Within r2SCAN, CeIn₇B₈O₂₄ (space group R3̄, #148) is found to have a V/N of 11 Å^3/atom. Bi₂Ga₆Ir₈Ba (space group P4/mmm, #123) was studied in r2SCAN, where its V/N equals 18 Å^3/atom. Within r²SCAN+rVV10, LiGe₁₀MoTe₈Se₄ (space group P3m1, #156) is found to have a V/N of 25 Å^3/atom. CdBeS2 (space group Pna21) was studied in r2SCAN, where its V/N equals 19 Å^3/atom. Within r2SCAN, Ga₂Zr₉C₆ (space group P2/m, #10) is found to have a V/N of 16 Å^3/atom. IrNa₂N (space group P3₁12, #151) was studied in r2SCAN, where its V/N equals 18 Å^3/atom. Within HSE06, Tl₃Ga₃TeO₁₄As₂ (space group P321, #150) is found to have a V/N of 15 Å^3/atom. VFeSi₂O₆ (space group C2/c, #15) was studied in r²SCAN+U, where its V/N equals 11 Å^3/atom. YLa₂Sr₂BaTe₆ (space group R3̄m, #166) was studied in r²SCAN+rVV10, where its V/N equals 36 Å^3/atom. Zr₂YLaS₆ (space group P2₁/m, #11) was studied in r2SCAN, where its V/N equals 22 Å^3/atom. Within r2SCAN, ScMnN₂ (space group C2/m, #12) is found to have a V/N of 11 Å^3/atom. Within r2SCAN, NbHf₁₇ScBe₁₈Te₁₈ (space group Pmm2, #25) is found to have a V/N of 21 Å^3/atom. Cs3Nb8O12 (space group I4mm) was studied in PBEsol, where its V/N equals 15 Å^3/atom. Within r2SCAN, ZnCuSiP₅ (space group I4̄, #82) is found to have a V/N of 18 Å^3/atom. Within r2SCAN, Ti2BN (space group R-3m) is found to have a V/N of 10 Å^3/atom. Within HSE06, Al₄CuAg₃Ge₄S₁₆ (space group P4̄, #81) is found to have a V/N of 22 Å^3/atom. TcPbO₃ (space group I4/mcm, #140) was studied in r2SCAN, where its V/N equals 13 Å^3/atom. V7SiO20 (space group P-1) was studied in r²SCANh, where its V/N equals 14 Å^3/atom. Ti₂₀CsN₂₄ (space group P3̄m1, #164) was studied in r2SCAN, where its V/N equals 12 Å^3/atom. Within r2SCAN, GaAl3O6 (space group Pc) is found to have a V/N of 9 Å^3/atom. rhombohedral MoS₂ was studied in r²SCAN+rVV10, where its V/N equals 18 Å^3/atom. Experiment gives it a volume of 17.68 Å³/atom (diffraction). Na₃C₂As (space group R3̄m, #166) was studied in r2SCAN, where its V/N equals 20 Å^3/atom. In₂Te₅ (space group I4/m, #87) was studied in r²SCAN+rVV10, where its V/N equals 34 Å^3/atom. Measurements on In2Te5 (C2/c) find a volume of 35.19 Å³/atom (diffraction). Within HSE06+D3, AgLiRb₂TeS (space group P2/m, #10) is found to have a V/N of 27 Å^3/atom.